{"formula": "SnTe2", "case": "sheet", "xc": "DFT-PBEsol", "remark": "doubtful", "work function [eV]": 5.1}
{"formula": "AuCu2Cl3", "sg": "P-3m1", "xc": "DFT-PBEsol", "volume per atom [A^3/atom]": 17}
{"formula": "Al5GaAs6", "sg": "Pmm2", "case": "-1% uniaxial strain along [010]", "xc": "DFT (LDA)", "direction-averaged hole mass mh (harmonic mean) [m0]": 0.200}
{"formula": "ReVSe2S2", "case": "two-dimensional crystal", "xc": "DFT-PBEsol", "calculated bandgap [eV]": 1.1}
{"formula": "VCs2O3F", "sg": "Pnma", "xc": "DFT-r2SCAN", "magnetic moment [μB/atom]": 0.0}
{"formula": "CuAu2Pd", "sg": "P3m1", "case": "at 8 GPa", "xc": "DFT-PBEsol", "mean density of states in a window of roughly ±0.2 eV centred on EF [states/eV per atom]": 0.394}
{"formula": "WO3", "sg": "Pm-3m", "case": "-1.5% uniaxial strain along [110]", "measured": "unstrained WO3 (P21/c): volume 13.24 Å³/atom (diffraction)", "xc": "DFT-r2SCAN", "volume per atom [A^3/atom]": 14}
{"formula": "MoHfNa2O6", "sg": "R3", "case": "+0.5% uniaxial strain along [1-100]", "xc": "PET-OMat-S (machine-learned potential)", "volume per atom [A^3/atom]": 12}